1. TiNb2TaC4 (P2/m), (010) in-plane biaxial strain of +1.6%, no out-of-plane cell relaxation: r²SCAN mean nearest-neighbour (NN) spacing 2.234 angstrom, distance from tantalum to the closest atom in its first coordination shell 2.230 angstrom, maximum first-shell bond length around tantalum 2.244 angstrom
2. ordered Sn0.25Si0.75O2 (Immm): MACE-MPA-0+D3(BJ) (machine-learned potential) K_0 262 GPa
3. epsilon-Cu3Sn (Pmmn), -1% uniaxial strain along [001]: PET-OMAD-S (machine-learned potential) V/N 14 Å³ per atom [experimental value: unstrained Cu3Sn (Pmmn): volume 14.05 Å³/atom (diffraction)]
4. Hf4CoCu (C2/m), +1.5% uniaxial strain along [010]: PBE V/N 18 Å³ per atom
5. simple cubic arsenic: r²SCAN+rVV10 K_0 89 GPa [experimental value: As (R-3m): bulk modulus 59 GPa]
6. Pb4MgSnTe6 (P-3m1), on the lattice of Pb4CdSnTe6: MACE-MPA-0 (machine-learned potential) elastic constant C44 28.90 GPa
7. LaCoCu (Pnma): PBE V/N 18 Å³ per atom
8. YScLa2O6 (P-3m1): PBE mass per unit volume 5.101 g/cm³, mean nearest-neighbour (NN) spacing 2.306 angstrom, unit-cell edge length a 3.808 angstrom, c 13.16 angstrom, average of the 5 shortest interatomic distances from the La site 2.296 angstrom
9. ScTaInC (P-3m1), P3m1-ordered, unlike-pair fraction 0%: RPBE calculated band gap 0.0 eV
10. Co3Al (Pmmn): PBEsol net spin moment 0.9 Bohr magnetons per atom
11. dibismuth tritelluride, 2D sheet: PBE ΔH_f -0.2 eV/atom
12. ZrTaVSi6 (P2), +1.5% [010] uniaxial strain: r²SCAN maximum first-shell bond length around vanadium 2.837 angstrom, mean transverse normal strain -0.232 %